First-principles data

KAgO2 (No. 15)
functional: r2SCAN
minimum distance from K to its nearest neighbors: 2.697 angstrom
first-shell K bond distance (max.): 2.930 angstrom

HfSi4C5 (No. 156)
functional: GFN1-xTB (tight binding)
volume per atom: 12.3 Å^3/atom

Zr5Cd (No. 65)
functional: HSE06
remark: without LO-TO splitting
top zone-centre optical mode: 196 cm⁻¹

CsAlS2 (No. 15), +0.8% uniaxial strain along [010]
functional: PBEsol
strain energy per atom: 0.110 meV/atom
uniaxial stress (tension positive): 0.146 GPa

CaMgTl2Br3Cl3 (P1)
functional: PBEsol
direction-averaged n(0): 1.995

NaLiZnS2 (No. 156)
functional: DD-RSH-CAM
computed VBM–CBM gap: 3.84 eV
lab value: NaLiZnS2 (alloy, P-3m1): band gap 3.41 eV (UV-Vis transmission)

ScHfS (No. 129)
functional: HSE06
computed VBM–CBM gap: 0.00 eV

wurtzite BP (No. 186), -3.6% uniaxial strain along [0001]
functional: PBEsol
volume per atom: 11.2 Å^3/atom
lab value: unstrained BP (F-43m): volume 11.68 Å³/atom (diffraction)